Computed values

| formula | symmetry | system | functional | result | expt. |
|---|---|---|---|---|---|
| filled skutterudite Fe4CeP12 | Im-3, #204 | geometry optimized with r2SCAN | G0W0 from r2SCAN | calculated band-gap energy 0.75 eV | band gap = 0.1 eV (filled skutterudite, NMR) |
| W10O29 | P2/m | - | rVV10 | net magnetic moment μ 0.00 μB per atom | - |
| tetragonal BiOCl | P4/nmm | - | DFT (PBE) | highest zone-center phonon frequency with LO-TO splitting 510 cm⁻¹ | - |
| fergusonite lanthanum orthoniobate | - | - | B3LYP | calculated min. direct gap 6.17 eV | band gap = 4.35 eV (monoclinic fergusonite, powder, UV-vis diffuse reflectance) |